DFT results

crystal  symmetry  system  method  remark  result  expt.
SnSb$_2$Te$_4$  R$\bar{3}$m  -  optB88-vdW  -  E$_f$ -0.18 eV per atom  formation enthalpy -143.6 kJ/mol (powder, 298 K, EMF of concentration cells)
Si$_3$C$_2$Ge  Imm2  (100) slab, 4.8 Å thin film  DFT-PBEsol  -  work function Φ 5.20 eV  -
rubidium fluoride RbF  Fm$\bar{3}$m  (001) slab, 13.7 Å thin film  DFT (LDA)  -  surface energy σ 0.23 J m-2  -
Y$_3$C$_2$I  P$\bar{3}$m1  neutral C vacancy ($\mathrm{V_{C}}$), 24-atom supercell, referenced to the pure elements  DFT-PBE  -  defect formation energy 1.19 eV  -
Li4Cd2SiGeO8  Pm  -  DFT-PBEsol  -  m$_e$* 0.38 m0  -
Ti-Mo-Al compound TiMoAl$_6$  C2/m  Cd substitutional on Al ($\mathrm{Cd_{Al}}$) (next to 8 Al, 3 Mo and 1 Ti), on 1 of 18 sublattice sites  DFT-PBEsol  -  substitution energy 0.89 eV  -
Si  -  neutral H interstitial ($\mathrm{H_{i}}$), 32-atom supercell, referenced to the pure elements  WC  doubtful: it includes the strain energy of another functional's geometry  defect formation energy 1.43 eV  -
GeSc$_2$Te$_4$  I$\bar{4}$m2  (100) slab, 5.9 Å thin film  DFT-PBEsol  -  ionization potential (IP) 5.12 eV  -
Al$_8$AsP$_3$Sb$_4$  R3m  -  PBE+D3(BJ)  -  m$_e$* 0.22 m0  -
S  P3$_2$21  Sb on a lattice site ($\mathrm{Sb_{S}}$), on 1 of 27 sublattice sites  HSE06@PBE  doubtful  theoretical largest E$_g$ near the Fermi energy 1.540 eV  undoped S (Fddd): band gap 2.5 eV
tungsten molybdenum silicide WMoSi$_4$  Cmmm  neutral Si vacancy ($\mathrm{V_{Si}}$) (next to 3 Mo, 5 Si and 2 W), 48-atom supercell  DFT (LDA)  -  density of electronic states g(E) within roughly 0.4 eV on either side of the Fermi level 0.250 states/eV per atom  -
Y$_2$C$_2$IBr  Cm  two-dimensional (2D) nanosheet, number of layers: 2  DFT (LDA)  doubtful  cleavage energy E$_{cl}$ 0.17 J m-2  -
indium aluminum nitride InAlN$_2$  P3m1  (11$\bar{2}$0) slab, 5.0 Å thin film  DFT-PBEsol  -  mean NN distance 1.902 angstrom; film thickness t from the outermost nuclear positions 3.578 angstrom; minimum atomic pair distance r$_{min}$ 1.808 angstrom  -
Ga$_2$NP  R3m  -  DFT-PBE  -  lattice parameter a 3.561 angstrom; lattice constant c 17.66 angstrom; density 4.737 g cm⁻³; mean NN distance 2.089 angstrom; minimum atomic pair distance r$_{min}$ 1.974 angstrom  -
GaIn$_3$Se$_3$S  P3m1  Br substitutional on Se ($\mathrm{Br_{Se}}$) (site 2 of 3), -1.5% biaxial strain in the (0001) plane (indexed on the ordered cell), 1 in 12  PBE+D3(BJ)  doubtful: the moment doesn't fit the electron count, so bands are partly filled on this k-mesh  total magnetic moment per cell 0.556 μB; maximum spin magnetic moment on a single atom 0.051 μB  -
tantalum niobium nitride TaNbN  P3m1  W substitutional on Ta ($\mathrm{W_{Ta}}$), on 1 of 9 sublattice sites  DFT-PBE  -  density of electronic states g(E) within roughly 0.4 eV on either side of the Fermi level 0.431 states/eV per atom  -
FeNiB2  P21/m  (010) surface, 7.5 Å film  DFT-PBEsol  doubtful  conduction band minimum below the vacuum level 5.29 eV  -
hafnium titanium vanadium oxide HfTiV$_2$O$_8$  Immm  -  MACE-MPA-0 (machine-learned potential)  -  volume 11.1 A^3/atom  -
α-quartz SiO2  P3221  (0001) surface, 9.1 Å film  HSEsol  -  conduction band minimum below the vacuum level 4.35 eV  SiO2 (phase not stated): electron affinity 0.9 eV
tin platinum telluride SnPtTe$_4$  -  thin (110)-oriented layer, ≈11-Å-thick layer, film plane {100} in the underlying cubic frame, outermost Pt exchanged for Ti  DFT-PBEsol  -  ionization potential (IP) 5.05 eV  -
LiInAsCl  R3m  (11-20) surface, 8.4 Å film  SCAN  doubtful: it includes the strain energy of another functional's geometry  surface energy σ 0.43 J m-2  -
Sb4Se3Te3  P2/m  sheet, 2 layers  r2SCAN+rVV10  -  conduction band minimum below the vacuum level 4.74 eV  -
Mn-Ir-Pt compound Mn$_6$IrPt  P$\bar{6}$m2  ε$_{biaxial}$ = +1%, strain plane (0001)  DFT-r2SCAN  -  density of electronic states g(E) within roughly 0.4 eV on either side of the Fermi level 0.825 states/eV per atom  -
MoSSe  P$\bar{3}$m1  two-dimensional (2D) nanosheet, number of layers: 2  DFT-HSE06  -  theoretical energy band gap 1.78 eV  MoSSe (Janus 1H monolayer, P3m1): optical gap 1.75 eV (monolayer, 77 K, photoluminescence)
aluminum gallium nitride AlGaN$_2$  Pca2$_1$  -  DFT-PBE  -  lattice parameter a 5.492 angstrom; unit cell dimension b 6.344 angstrom; lattice constant c 5.137 angstrom; density 4.628 g cm⁻³; mean NN distance 1.915 angstrom; minimum atomic pair distance r$_{min}$ 1.897 angstrom  -
3R-WS$_2$  -  two-dimensional (2D) nanosheet, number of layers: 3  DFT (LDA)  doubtful  conduction band minimum below the vacuum level 4.17 eV  -
monoclinic Pt₃TeSSe₄  Cm  Bi_Se defect (site 1 of 4), 1 in 12  r2SCAN+rVV10  -  density of electronic states g(E) within roughly 0.4 eV on either side of the Fermi level 0.220 states/eV per atom  -
vanadium cobalt silicide VCoSi  Pnma  (010) slab, 3.6 Å thin film  DFT-r2SCAN  doubtful: it includes the strain energy of another functional's geometry  surface energy σ 2.73 J m-2  -
hcp Cs  -  Ba on a lattice site ($\mathrm{Ba_{Cs}}$), on 1 of 36 sublattice sites  DFT-PBE  -  substitution energy 0.61 eV  -
Ru-Rh-Co compound Ru$_2$RhCo$_2$  R3m  -  PET-OMat-S (machine-learned potential)  -  wavenumber of the lowest-lying optical phonon at the Brillouin zone centre (negative if imaginary) 82.04 1/cm  -
CuPt-ordered InGaAs$_2$  -  (11$\bar{2}$0) slab, 4.2 Å thin film  DFT-r2SCAN  -  surface energy σ 0.48 J m-2  -
zinc-blende AlP  F$\bar{4}$3m  neutral H interstitial ($\mathrm{H_{i}}$), 54-atom supercell  DFT-r2SCAN  -  theoretical largest E$_g$ near the Fermi energy 1.883 eV; theoretical highest occupied to lowest unoccupied eigenvalue gap 0.000 eV  undoped AlP (F-43m): band gap 2.52 eV